(010)-oriented orthorhombic InAlS2 surface (Ima2, orthorhombic), 9.0-Å-thick slab by HISS -> electron affinity 2.90 eV
2H-TaS2 (P63/mmc), Hf substituting for Ta, 7.14% Hf by rVV10 -> density of states within about 0.4 eV of the Fermi level 0.625 states/eV per atom
cubic HfZrNi4 (F-43m, cubic), neutral Zr vacancy (V_Zr), 24-atom supercell, elemental reference states by r2SCAN -> formation energy 0.84 eV
Sr5O4 (I4/m), (100) surface, 8.2 Å film by PBEsol (remark: doubtful) -> work function 1.83 eV
tetragonal CaLa2Bi9 (P4/mmm, tetragonal), neutral interstitial B atom (B_i), 24-atom supercell, elemental reference states by r²SCAN+D3(BJ) (remark: doubtful: it includes the strain energy of another functional's geometry) -> formation energy 2.33 eV
wolframite-type magnesium molybdate (P2/c, monoclinic), Mn incorporated on the Mo sublattice (Mn_Mo), site fraction 1/4 by r2SCAN -> net spin moment of the cell 1 μB, largest spin moment on one atom 1.501 μB
triclinic Pb2Sn4SSe5 (P1, triclinic), Cl incorporated on the Se sublattice (Cl_Se) (site 3 of 5), site fraction 1/10 by PET-OMAD-S (machine-learned potential) -> substitution energy -0.40 eV
trigonal PbMn2O6 (P-31m, trigonal) by r2SCAN (remark: not the ground state) -> density of states within about 0.4 eV of the Fermi level 0.058 states/eV per atom, spin polarisation near the Fermi level 87.42 %, largest spin moment on one atom 2.782 μB
monoclinic AuCu4Si (C2/m, monoclinic), neutral Si vacancy (V_Si), supercell of 24 atoms by HSE06 (remark: doubtful) -> density of states within about 0.4 eV of the Fermi level 0.223 states/eV per atom
(100)-oriented orthorhombic Ca2Ni2GaC surface (Immm, orthorhombic), 8.0-Å-thick slab by HSE06 -> work function 3.47 eV
rock-salt CrN (Fm-3m), Mg substituting for Cr, 1 in 16 by HISS (remark: not the ground state; doubtful) -> net spin moment of the cell 44 μB
tetragonal HfZrMo (I4mm, tetragonal) by r2SCAN -> volume 20.1 Å³ per atom
monoclinic AlIn2Ga5As7Sb (Pm, monoclinic) by r2SCAN -> mean distance from In to its 4 nearest neighbours 2.638 Å, mean distance from Al to its 4 nearest neighbours 2.522 Å
SrCaAu2Ga2 (P-3m1), (11-20) surface, 6.8 Å film by rev-vdW-DF2 -> density of states within about 0.2 eV of the Fermi level 0.792 states/eV per atom
(110)-oriented tetragonal MoCu5 surface (P4/mmm, tetragonal), 5.4-Å-thick slab by r2SCAN -> mean distance to the nearest neighbour 2.490 Å, distance between the film's outermost nuclei 3.527 Å, shortest distance between two atoms 2.482 Å
(100)-oriented orthorhombic Ge2Si2C surface (Imm2, orthorhombic), 5.4-Å-thick slab by r²SCAN+rVV10 (remark: doubtful: it includes the strain energy of another functional's geometry) -> surface energy 1.42 J/m²
Hg7ZnTe8 (Amm2), neutral Hg vacancy (site 4 of 4), 32-atom cell, from the pure elements by r²SCAN+D3(BJ)-ATM -> formation energy 1.44 eV
rhombohedral Cd2HgO3 (R-3m, rhombohedral) by PBEsol -> elastic constant C33 251.4 GPa, elastic constant C44 1.03 GPa, Poisson's ratio (Hill average) 0.446
YMoN3 (C2/c), (001) surface, 5.8 Å film by HISS+SOC -> ionization potential 6.27 eV
tetragonal CsMg4Bi3 (P4/mmm, tetragonal), In incorporated on the Mg sublattice (In_Mg), site fraction 1/16 by vdW-DF (remark: doubtful: it includes the strain energy of another functional's geometry) -> substitution energy 0.86 eV
orthorhombic Ti3GaO (Cmcm, orthorhombic) by r2SCAN -> lattice constant a 3.104 Å, lattice constant b 10.51 Å, lattice constant c 8.237 Å [measured: a = 3.095, b = 10.644, c = 8.321 Å (on the paper's own axes)]
hexagonal Ni3C (nickel carbide) (P6_322, hexagonal) by HISS -> theoretical band gap 0.00 eV
(100)-oriented tetragonal Pd6ZnSi surface (I4/mmm, tetragonal), 8.1-Å-thick slab by HSE03 -> theoretical band gap 0.00 eV
monoclinic CsH4AlO2F4 (C2/c, monoclinic), neutral H self-interstitial (H_i), supercell of 24 atoms by optPBE-vdW (remark: doubtful: differences from other cells or methods may come from unequal k-meshes, smearings or other settings) -> largest spin moment on one atom 0.381 μB